When Ca₂AuGa intermetallic (Amm2, orthorhombic) is calculated with HSE06 hybrid DFT, the density of states N(E) averaged over approximately EF ± 0.2 eV is 0.668 states/eV per atom and the avg. Fermi velocity vF is 5.282 10⁵ m/s.
We ran rev-vdW-DF2 on a two-dimensional structure of ordered In₀.₅Ga₀.₅S (Cm, monoclinic) (2 layers) (remark: doubtful) and found that its conduction band minimum below the vacuum level is 4.0 eV.
When Sb-site Ge (7-fold site) in BaSbH (P1, triclinic) (1 in 12) is calculated with AM05 (remark: doubtful), the net spin magnetisation per cell is 0.469 Bohr magnetons and the maximum spin magnetic moment on a single atom is 0.185 Bohr magnetons.
When La3Pt4Zn4 (Immm) is measured, a = 4.157 Å (X-ray diffraction, on the paper's own axes). We ran r2SCAN meta-GGA on La₃Pt₄Zn₄ intermetallic (Immm, orthorhombic) and found that its a-axis length is 4.138 Å, its lattice parameter b is 7.519 Å, its lattice parameter c is 14.44 Å, its ρ_calc is 10.78 g/cm^3, its average nearest-neighbor distance is 2.730 Å and its Zn–neighbour distance averaged over the 10 closest atoms is 2.936 Å.
We ran vdW-DF-cx on the lanthanum palladium gold germanide LaPdAuGe₂ (P4/nmm, tetragonal) and found that its density of states N(E) averaged over approximately EF ± 0.2 eV is 0.401 states/eV per atom.
When the (101̄1) face of WRh₃ intermetallic (P6₃/mmc, hexagonal) (15.9 Å film) is calculated with HSE06 hybrid DFT, the density of states N(E) averaged over approximately EF ± 0.2 eV is 0.665 states/eV per atom.
When a (100)-oriented Rb₂PdSSe surface (Cmc2₁, orthorhombic) (7.4 Å film) is calculated with r2SCAN+D3(BJ)-ATM, the conduction band minimum below the vacuum level is 2.0 eV.
We ran HSE06 hybrid DFT on the (100) face of strontium platinum zinc germanide SrPt₂ZnGe (I4̄m2, tetragonal) (8.7 Å film) (remark: doubtful) and found that its density of states N(E) averaged over approximately EF ± 0.2 eV is 0.337 states/eV per atom.
When a (100) film of K2NaNbSe4 (about 12 Å thick (on the ordered crystal's own axes)) is calculated with DFT-LDA, the conduction band minimum below the vacuum level is 4.2 eV.
When the (101̄0) face of magnesium cadmium zinc selenide MgCdZnSe₃ (P6₃mc, hexagonal) (3.6 Å film) is calculated with HSE06 hybrid DFT, the average nearest-neighbor distance is 2.459 Å, the z_max − z_min of the slab's atomic positions is 2.201 Å and the min. internuclear distance is 2.383 Å.
When La₃ZnIn₂ intermetallic (P4/mmm, tetragonal) is calculated with BLYP, the computed energy band gap is 0.0 eV.
When Si-site Ga in ordered Ti₅Ge₁.₅Si₁.₅ (P6̄2m, hexagonal) (1 in 6) is calculated with TM, the density of states N(E) averaged over approximately EF ± 0.4 eV is 0.704 states/eV per atom.